At the HSE12 level, ordered Na0.8Li0.2I in No. 71 shows a calculated direct band gap of 4.996 eV. According to r2SCAN, Zn4SSe3 in Cm has a calculated direct band gap of 1.975 eV. According to PBEsol, the (010) surface of In3GaNAs3 in No. 8 (t_film = 8.1 Å) has a calculated direct band gap of 0.796 eV. At the PBEsol+D3 level, the (010) surface of BaMgSi in No. 62 (t_film = 9.5 Å) shows a calculated direct band gap of 0.307 eV. According to HSE06, the (010) surface of ordered In0.6Ga0.4As0.8Sb0.2 in No. 8 (t_film = 4.2 Å) has a calculated direct band gap of 2.240 eV. According to LDA, a two-dimensional (2D) nanosheet of ordered Sn0.8Ge0.2S0.2Se1.8 in No. 8 (layer count 2) has a calculated direct band gap of 0.352 eV. According to rVV10, a (001) film of BaCaSn (about 10 Å thick) has a calculated direct band gap of 0.169 eV. As measured, bulk W0.4Mo0.6Se2 (alloy, P63/mmc) has a smallest direct gap of 1.55 eV (single crystal, 300 K, A exciton transition energy, exciton binding not added, piezoreflectance). At the r2SCAN-L level, a two-dimensional (2D) nanosheet of ordered W0.4Mo0.6Se2 in No. 8 (layer number N = 1) shows a calculated direct band gap of 1.511 eV. According to HSE06+D3(BJ), Ta2W2O11 in No. 166 has a calculated direct band gap of 4.295 eV. According to HSE06, the (100) surface of K2CdSbH in No. 11 (t_film = 7.1 Å) has a calculated direct band gap of 1.233 eV. At the HSE06 level, the (010) surface of MgCdZnTe3 in No. 8 (t_film = 6.7 Å) shows a calculated direct band gap of 2.713 eV. Measurements on GaTe0.5Se0.5 (alloy, monoclinic, C2/m) find a band gap of 1.8 eV (nanostructure, photoluminescence). At the HISS+SOC level, a two-dimensional (2D) nanosheet of ordered GaTe0.5Se0.5 in No. 62 (layer number N = 1) shows a calculated direct band gap of 2.516 eV. At the HSEsol level, the (010) surface of CsLiCdO2 in No. 2 (t_film = 22.5 Å) shows a calculated direct band gap of 2.630 eV. According to HSE06, the (100) surface of AlBN2 in No. 115 (t_film = 12.6 Å) has a calculated direct band gap of 3.826 eV. At the HSE12s level, the (11-20) surface of SrHSBr in No. 186 (t_film = 7.0 Å) shows a calculated direct band gap of 4.289 eV. According to HSEsol, a (001)-cut slab of CaMgF4 (with a thickness of about 8 Å, orientation given in the ordered crystal's own axes) has a calculated direct band gap of 8.034 eV. At the BEEF-vdW level, the (100) surface of Pb3SnSe4 in No. 139 (t_film = 12.1 Å) shows a calculated direct band gap of 0.924 eV. At the BEEF-vdW level, the (100) surface of TeSO4 in Ima2 (9.9 Å film) shows a calculated direct band gap of 2.057 eV. According to r2SCAN, the (110) surface of Ag2PdO2 in C2/m (11.3 Å film) has a calculated direct band gap of 0.372 eV. At the HSE06 level, the (001) surface of SnGe2 in No. 141 (4.5 Å thick hydrogen-passivated film) shows a calculated direct band gap of 3.112 eV. At the HSE12 level, the (110) surface of ordered InSe0.5S0.5 in No. 31 (t_film = 7.6 Å) shows a calculated direct band gap of 1.665 eV. According to HSE06, a (11-20) film of MgCuAs (about 8 Å thick (on the ordered crystal's own axes), with Hg for the outermost Mg) has a calculated direct band gap of 0.779 eV. Measurements on bulk CdO (Fm-3m) find a smallest direct gap of 2.2 eV. At the HSEsol level, the (11-20) surface of wurtzite cadmium(II) oxide in No. 186 (t_film = 9.1 Å) shows a calculated direct band gap of 1.712 eV. Measurements on Sb2SSe2 (alloy, Pnma) find a band gap of 1.25 eV (nanostructure, optical absorption). According to HSE06+D3, a two-dimensional (2D) nanosheet of Sb2SSe2 in No. 160 (layer count 3) has a calculated direct band gap of 0.415 eV.